DFT results

Mo₄SSe₇ (Pm), substitutional Sb impurity at the Se site (site 5 of 7), 1 out of 14 | PBE+D2 (remark: doubtful: the moment doesn't fit the electron count, so bands are partly filled on this k-mesh) | net spin moment of the cell 0.873 μB | largest spin moment on one atom 0.088 μB
N₂O₃Zr₃ (Cmc2₁), substitutional C impurity at the N site (4-fold site), C doping level: 25% | r²SCAN | net spin moment of the cell 1 μB | largest spin moment on one atom 0.375 μB
GeNbSi₃W (Amm2), (010) face, d_slab = 9.2 Å | GGA-PBEsol | mean distance to the nearest neighbour 2.588 Å | distance between the film's outermost nuclei 7.375 Å | shortest distance between two atoms 2.495 Å
Nb₅Ti₂ (C2/m), (110) face, d_slab = 13.5 Å | DFT-LDA (remark: doubtful: it includes the strain energy of another functional's geometry) | surface energy 2.42 J/m2
AlNbO₄ (Cmc2₁) | SevenNet-l3i5 (machine-learned potential) | formation energy -2.55 eV/atom
PtS₂Se₂Sn (Pm), 2D form, N = 2 layers | PBE+D3(BJ) (remark: doubtful) | ionization energy 5.92 eV
AlCo (P4/mmm), substitutional Fe impurity at the Al site, doped at 1 in 16, biaxially strained by -0.5% in the (001) plane | GGA-PBE | substitution energy 1.38 eV
NiAgAl2 (R-3m), (11-20) surface, 5.6 Å film | r2SCAN+rVV10 (remark: doubtful: it includes the strain energy of another functional's geometry) | surface energy 1.57 J/m2
CsCl-type AlRu, neutral Ru vacancy, 32-atom simulation cell, Al-rich chemical potentials | GGA-PBEsol | formation energy 0.48 eV
BrIRb₂ (P4/mmm), (110) face, d_slab = 17.7 Å | GGA-PBEsol | surface energy 0.08 J/m2
H₄HfV₂ (I4₁/a) | BLYP | volume 8.5 Å³/atom
Li₂O₄VZn (P6̄m2) | GGA-PBE | density of states within about 0.4 eV of the Fermi level 0.124 states/eV per atom
Al₂BGaP₄ (Pm) | GGA-PBEsol (remark: doubtful: it includes the strain energy of another functional's geometry) | formation energy -0.33 eV/atom
AgCu₂Sn (Ama2), (100) face, d_slab = 4.4 Å | PET-OMat-S (machine-learned potential) | surface energy 0.80 J/m2
Ge₅Si (P6₃mc), neutral Ge vacancy (site 1 of 5), cell size N_atoms = 36 | r²SCAN (remark: doubtful: the moment doesn't fit the electron count, so bands are partly filled on this k-mesh) | calculated gap between filled and empty levels 0.000 eV
CoFe (P2₁/m), (010) face, d_slab = 9.9 Å | GGA-PBEsol | density of states within about 0.2 eV of the Fermi level 0.958 states/eV per atom | spin polarisation near the Fermi level -66.11 % | largest spin moment on one atom 2.732 μB
NbSSe, substitutional Bi impurity at the Nb site in a sheet, Bi doping level: 8.33% | GGA-PBEsol | density of states within about 0.4 eV of the Fermi level 0.552 states/eV per atom
SrMgScCd, (110) film, about 8 Å thick, with Ba for the outermost Sr | GGA-PBE | work function 2.83 eV
NiSi₄Ti (R3̄m), (112̄0) face, d_slab = 7.3 Å | GGA-PBEsol | calculated band gap 0.00 eV
Ge₂InScTe₅ (P3m1) | r2SCAN+rVV10 (remark: doubtful: it includes the strain energy of another functional's geometry) | formation energy -0.48 eV/atom
ReS₃TeV (Pmn2₁), 2D form, 1-layer-thick film | DFT-LDA (remark: doubtful) | electron affinity 4.00 eV
Mg₆SiSn₂ (Immm), (001) face, d_slab = 21.0 Å | GGA-PBEsol | ionization energy 3.94 eV
AsLu₂S₈V (I4̄m2) | r²SCAN | hole mass (harmonic mean over directions) 1.211 m_e
Ba₂Si (Fm3̄m) | r²SCAN | formation energy -0.40 eV/atom; vs observed: Ba2Si (Pnma): formation enthalpy -107 kJ/mol (powder, Knudsen effusion vapour pressures)